First-principles data

According to revTPSS, a two-dimensional (2D) nanosheet of C (space group R-3m) (1-layer slab) has an electron work function of 4.16 eV. In experiments on C (graphene, P63/mmc), the work function is 4.6 eV (monolayer). According to revPBE, the Ta2Si (101) surface (space group I4/mcm) (9.7 Å thick film) has an electron work function of 3.86 eV.